First-principles data

ordered Sn0.5Ge0.125Si0.375 (space group No. 156) by PET-OMAD-S (machine-learned potential) -> V/N 27 Å3/atom
V2Cr3Ru (space group No. 166), on the lattice of Ta2Cr3Ru by MS0 -> magnetization M 0.2 μB per atom
Mn3ZnC2 (space group No. 194), no spin by GGA-PBEsol -> lattice constant a 2.867 Å, cell parameter along the c axis 16.36 Å, D_calc 7.252 g/cm3, mean nearest-neighbour (NN) spacing 2.018 Å
NaHgF3 (space group No. 161) by PET-MAD-S 1.6 (machine-learned potential) -> elastic constant C44 15.02 GPa, Poisson's ratio (Voigt–Reuss–Hill average) 0.357, v_L (polycrystal) 3.052 km s⁻¹, speed of sound (shear waves, polycrystal) 1.441 km s⁻¹, elastic-constant Debye temperature T_D 197.4 K
SrCaMg4Al4N8 (space group P1), +1.5% biaxial strain in the (001) plane by vdW-DF2 -> V/N 13 Å3/atom
zinc-blende cadmium(II) telluride (space group No. 216), +1.5% shear strain between [001] and [110] by DFT-LDA -> computed smallest valence-to-conduction band gap at the same k-point 0.600 eV [experiment: unstrained CdTe (zincblende, F-43m): band gap 1.43 eV (298 K)]
MgCdZn2Te4 (space group P3m1) by r²SCAN -> V/N 31 Å3/atom
HfMn2Zn3 (space group No. 123) by PBEsol+DMFT -> maximum PM-phase persistent d-shell moment 3.073 Bohr magnetons, instantaneous d-shell moment (maximum over sites) 3.299 Bohr magnetons
MoPt4Ni3 (space group I4/mmm), at 1.5 GPa by GAM -> near-Fermi-level density of states (DOS, window half-width ≈ 0.2 eV) 1.352 states/eV per atom
cubic perovskite RbHgF3 (space group No. 221) by r²SCAN -> V/N 19 Å3/atom [experiment: volume 17.86 Å³/atom (diffraction)]
Ga2SeS (space group P2/m), +1% uniaxial strain along [010] by GGA-PBEsol -> largest Ga–ligand distance in the first coordination shell 2.524 Å, mean ε_trans -0.423 %
MgK2SnS4 (space group No. 111) by SevenNet-l3i5 (machine-learned potential) -> B_0 25 GPa
W2TaSe6 (space group Cm) by r2SCAN+D3(BJ) -> D_calc 9.018 g/cm3, mean nearest-neighbour (NN) spacing 2.539 Å, lattice constant a 12.98 Å, b lattice parameter 3.357 Å, cell parameter along the c axis 10.08 Å, angle between the a and c axes of the conventional cell 121.1 °
NbMo (space group No. 221), -3% uniaxial strain along [110] by AM05 (remark: without LO-TO splitting) -> highest optical phonon frequency at Γ 268 cm-1
alpha-BaZrP2O8 (space group No. 12) by rSCAN (remark: doubtful: it includes the strain energy of another functional's geometry) -> formation enthalpy -3.1 eV/atom
trimanganese silicide (space group No. 194) by HSE (remark: not the ground state) -> magnetization M 2.4 μB per atom